According to r²SCAN+rVV10, trigonal RbFeO6Cl (P312) has a volume of 13 Å³/atom. According to vdW-DF3-opt2, trigonal CaMg2Bi2 (P-3m1) ((0001) in-plane biaxial strain of -1.5%) has a volume of 29 Å³/atom. When unstrained CaMg2Bi2 (P-3m1) is measured, the volume is 29.57 Å³/atom (173 K, diffraction). According to MACE-MPA-0 (machine-learned potential), orthorhombic NbAu5 (Cmmm) (-1.6% axial strain in the [001] direction) (remark: doubtful: it relaxed to a cell whose proportions differ from the given one's by over 8%) has a volume of 18 Å³/atom. At the DFT (r2SCAN) level, HfScTa4 (F-43m) shows a volume of 20 Å³/atom.